DFT results

ZnSn$_2$O$_2$Cl$_2$ [C2/m, no. 12] by r2SCAN meta-GGA => direction-averaged hole mass m$_h$ (harmonic mean) 0.928 m_0
K2Ge2Se5 [P21/c] by HSE06 hybrid DFT => a 10.20 Å, b 9.973 Å, c 23.89 Å, crystal density 3.386 g cm⁻³, average distance from each atom to its closest neighbor 2.547 Å, conventional-cell β 93.83 deg; vs experimental value: a = 9.98, b = 9.705, c = 23.184 Å (single crystal, 100 K, single-crystal X-ray diffraction, on the paper's own axes); K2Ge2Se5 (monoclinic, second modification): density 3.669 g/cm³ (100 K, X-ray density)
Ni2Se [Cmcm] by HSE03 => calculated VBM–CBM gap 0.00 eV
W$_2$AlInO$_8$ [P$\bar{3}$m1, no. 164] by EV93 (remark: doubtful) => m$_e$* 2.99 m_0
YCu2BiO2Se2 [Cm] by HSE06 hybrid DFT => atomic volume 16.8 A^3/atom
TiSHCl [R3m, no. 160], +1.6% biaxial strain parallel to (0001), zero out-of-plane strain by r2SCAN meta-GGA => calculated E$_g$^dir 1.618 eV
VHfZr$_4$N$_6$ [C2/m, no. 12] by DFT (PBEsol) => density of states N(E) averaged over approximately E$_F$ ± 0.4 eV 0.374 states/eV per atom, Voigt–Reuss–Hill shear modulus 89.22 GPa, E$_{VRH}$ 226.1 GPa, ν$_H$ 0.267, v$_L$ (polycrystal) 6.137 km/s, polycrystalline transverse sound velocity 3.459 km/s
C$_2$H$_2$N$_2$O [Pnma, no. 62] by DFT-LDA (remark: doubtful) => m$_e$* 4.22 m_0